compound & space group & system & method & atomic volume [Å^3/atom] & expt. \\
\hline
cubic CsGeI$_3$ & Pm$\bar{3}$m & - & AM05 & 41 & CsGeI3 (R3m): volume = 42.79 Å³/atom (293 K, diffraction) \\
Te & Pm$\bar{3}$m & ε$_{biax}$ = +1.5% in the (110) plane & DFT-PBEsol & 32 & unstrained Te (P3121): volume = 33.94 Å³/atom (diffraction) \\